Computed values

DFT-PBEsol run on LiSnCl₃ (lithium tin trichloride) (space group Pm) (remark: without LO-TO splitting) finished: highest optical phonon frequency at Γ = 354 cm⁻¹
MACE-MPA-0 (machine-learned potential) run on Bi₂Hf₄InZr₂ (space group Amm2) (remark: without LO-TO splitting) finished: highest optical phonon frequency at Γ = 196 cm⁻¹
SevenNet-0 (machine-learned potential) run on Ba₄Bi₂MgN₂Sr (space group Cmmm) (remark: without LO-TO splitting) finished: highest optical phonon frequency at Γ = 479 cm⁻¹
SevenNet-l3i5 (machine-learned potential) run on HgIn7 (space group Fm-3m) (remark: without LO-TO splitting) finished: highest optical phonon frequency at Γ = 59 cm⁻¹
DFT-PBEsol run on IrMoTaV (space group F-43m) (remark: without LO-TO splitting) finished: highest optical phonon frequency at Γ = 225 cm⁻¹
DFT-PBEsol run on Sc4RuAu2Ga (space group R-3m) (remark: without LO-TO splitting) finished: highest optical phonon frequency at Γ = 243 cm⁻¹
DFT-PBEsol run on AlInIr₄Mn₂ (space group P4/mmm) (remark: without LO-TO splitting) finished: highest optical phonon frequency at Γ = 339 cm⁻¹
CHGNet 0.3.0 (machine-learned potential) run on B₂Fe₃U (space group P6/mmm), biaxial ε_∥ = +4.5%, (0001) plane (remark: without LO-TO splitting) finished: highest optical phonon frequency at Γ = 498 cm⁻¹
PET-MAD-S 1.6 (machine-learned potential) run on HgMgPb₂Te₄ (space group Cmmm) (remark: without LO-TO splitting) finished: highest optical phonon frequency at Γ = 234 cm⁻¹
MACE-MPA-0 (machine-learned potential) run on Al₇Cu₅ (space group Amm2) (remark: without LO-TO splitting) finished: highest optical phonon frequency at Γ = 321 cm⁻¹
PET-MAD-S 1.6 (machine-learned potential) run on PbPo (lead polonide) (space group F-43m) (remark: without LO-TO splitting) finished: highest optical phonon frequency at Γ = 89 cm⁻¹
DFT-PBEsol run on AlCu₂Eu (space group R-3m) (remark: without LO-TO splitting) finished: highest optical phonon frequency at Γ = 336 cm⁻¹
DFT-PBEsol run on chalcopyrite lithium aluminum telluride (remark: without LO-TO splitting) finished: highest optical phonon frequency at Γ = 336 cm⁻¹
SevenNet-l3i5 (machine-learned potential) run on Cu5InF8 (space group R-3m) (remark: without LO-TO splitting) finished: highest optical phonon frequency at Γ = 396 cm⁻¹
DFT-PBEsol run on BiO₆RaSbSr (space group F-43m) (remark: without LO-TO splitting) finished: highest optical phonon frequency at Γ = 701 cm⁻¹
PET-MAD-S 1.6 (machine-learned potential) run on As₂MgSn₂ (space group R-3m) (remark: without LO-TO splitting) finished: highest optical phonon frequency at Γ = 202 cm⁻¹
rVV10 run on coronene (C₂₄H₁₂), under an applied pressure of 1 GPa (remark: without LO-TO splitting) finished: highest optical phonon frequency at Γ = 3141 cm⁻¹
vdW-DF3-opt2 run on rhombohedral arsenic, uniaxial strain ∥ [1-100]: -1% (remark: without LO-TO splitting) finished: highest optical phonon frequency at Γ = 244 cm⁻¹; vs lab value: unstrained As (R-3m): highest zone-centre phonon 255.7 cm⁻¹ (single crystal, Raman scattering at room temperature)
DFT-PBEsol run on NaRa2ReO6 (space group Fm-3m) (remark: without LO-TO splitting) finished: highest optical phonon frequency at Γ = 809 cm⁻¹
PET-OMat-S (machine-learned potential) run on Ga4Sb4P5As3 (space group Pmm2) (remark: without LO-TO splitting) finished: highest optical phonon frequency at Γ = 297 cm⁻¹
DFT (LDA) run on Ga₂SSe (space group P-3m1) (remark: without LO-TO splitting) finished: highest optical phonon frequency at Γ = 345 cm⁻¹; vs lab value: GaSe0.5S0.5 (alloy, layered hexagonal, P63/mmc): highest zone-centre phonon 340 cm⁻¹ (Raman spectroscopy)
DFT-PBEsol run on Mn₂RuV (space group P4/mmm) (remark: not the ground state; without LO-TO splitting) finished: highest optical phonon frequency at Γ = 314 cm⁻¹
PET-OMat-S (machine-learned potential) run on AgAl₈IrNi₂Rh₄ (space group Imm2) (remark: without LO-TO splitting) finished: highest optical phonon frequency at Γ = 383 cm⁻¹
MACE-MPA-0 (machine-learned potential) run on Re3VS4Te4 (space group R3m) (remark: without LO-TO splitting) finished: highest optical phonon frequency at Γ = 396 cm⁻¹